Task: estimate the a fit to the RPA's screening (on r²SCAN's bands) result for Cs2Tl5Br7 (cesium thallium bromide) (R-3m).
Answer: screening parameter 1.18 Å⁻¹

Q: What does r²SCAN+rVV10 give for the La-Bi compound La5Bi3 (P6_3/mcm) (remark: the magnetic order is undecided)?
A: The site magnetic moment (max.) is 0.30 μ_B, the magnetic polarization J is 0.07 T, the magnitude of the spin polarisation of the Fermi-level density of states is 17 % and the min(E_non-FM) − EFM is 1 meV per magnetic atom.

Task: estimate the DFT-r2SCAN result for KCuF4 (potassium copper fluoride) (Cmcm).
Answer: crystal density 3.44 g/cm³ and atomisation energy per atom 3.55 eV atom⁻¹

Task: estimate the r²SCAN+rVV10 result for FeCrO3 (R-3).
Answer: magnetic moment 0.40 μB/atom

Q: What does PBE0 give for RbCuF4 (rubidium copper fluoride) (P4_2/m)?
A: The theoretical minimum direct band gap is 5.24 eV, the crystal density is 2.19 g/cm³ and the signed distance to the hull of all other phases (positive above) is 38 meV atom⁻¹.

Q: What does r²SCAN+rVV10 give for Br2 Cl2 Fr2 Pd1 (Cmmm)?
A: The cell volume per atom is 39.9 Å^3/atom.

Q: What does DFT-PBE give for Be2BC (R-3m)?
A: The crystal density is 2.53 g/cm³, the signed distance to the hull of all other phases (positive above) is 179 meV atom⁻¹, the atomisation energy per atom is 5.39 eV atom⁻¹ and the D(EF) is 0.03 per eV per atom.

Q: What does r²SCAN+U give for As1 Co3 O6 (R3)?
A: The cell volume per atom is 9.6 Å^3/atom.

Q: What does r²SCAN+U give for As3 Li4 O20 V5 (Pm) (remark: the magnetic order is undecided)?
A: The magnetic moment is 0.12 μB/atom.

Q: What does DFT-r2SCAN give for ZnMnCrO4 (zinc manganese chromium oxide) (C2/c)?
A: The E_form is -2.12 eV atom⁻¹.

Q: What does DFT-r2SCAN give for the Gd-Ir compound GdIr2 (Fd-3m)?
A: The E_form is -0.83 eV atom⁻¹.
When GdIr2 (Fd-3m) is measured, the formation enthalpy is -210 kJ/mol (powder, direct synthesis calorimetry).

Q: What does DD-r²SCANH with spin-orbit coupling give for Ge1 Mo2 N8 Si3 (P3m1)?
A: The theoretical E_gap is 1.92 eV.

Task: estimate the DFT-PBE result for Rh2CrSb (rhodium chromium antimonide) (I4/mmm).
Answer: cell volume per atom 15.4 Å^3/atom

Q: What does r²SCAN+U give for Fe7O10 (Cm)?
A: The site magnetic moment (max.) is 3.92 μ_B, the magnetic polarization J is 0.00 T and the min(E_non-FM) − EFM is -175 meV per magnetic atom.

Q: What does r²SCAN+rVV10 give for RbTaO3 (R-3)?
A: The cell volume per atom is 16.1 Å^3/atom.
When RbTaO3 (C2/m) is measured, the volume is 16.53 Å³/atom (diffraction).

Task: estimate the DFT-PBE result for EuRe2Ru2B4 (europium rhenium ruthenium boride) (P-4).
Answer: E_form -0.34 eV atom⁻¹

Task: estimate the DFT-HSE06 result for chalcopyrite CuInS2 (I-42d).
Answer: E_form -0.64 eV atom⁻¹
In the lab, it shows a formation enthalpy of -221.7 kJ/mol.

Task: estimate the r²SCAN+rVV10 result for BaCu2O3 (barium copper oxide) (I4_1/amd).
Answer: magnetic moment 0.00 μB/atom

Task: estimate the DFT-r2SCAN result for Na3CuC4 (sodium copper carbide) (R3m).
Answer: cell volume per atom 19.8 Å^3/atom

Task: estimate the r²SCAN+U result for Cr1 I4 La2 O2 (P2_1/m).
Answer: site magnetic moment (max.) 3.77 μ_B, magnetic polarization J 0.00 T and min(E_non-FM) − EFM -4 meV per magnetic atom

Task: estimate the DFT-r2SCAN result for the Y-Ni-Pb compound YNiPb (P-62m).
Answer: crystal density 9.45 g/cm³, signed distance to the hull of all other phases (positive above) 15 meV atom⁻¹, atomisation energy per atom 4.35 eV atom⁻¹ and D(EF) 0.46 per eV per atom

Task: estimate the DFT-HSE06 result for A-type neodymium oxide (remark: 4f levels left out).
Answer: theoretical E_gap 5.32 eV
Experimentally, it has a band gap of 4.4 eV.

Task: estimate the r²SCAN+U result for Mg1 O6 Si2 V1 (C2/c).
Answer: crystal density 3.41 g/cm³ and signed distance to the hull of all other phases (positive above) 21 meV atom⁻¹

Q: What does r²SCAN+U give for Rb3FeO4 (rubidium iron oxide) (Fmm2)?
A: The E_form is -1.46 eV atom⁻¹.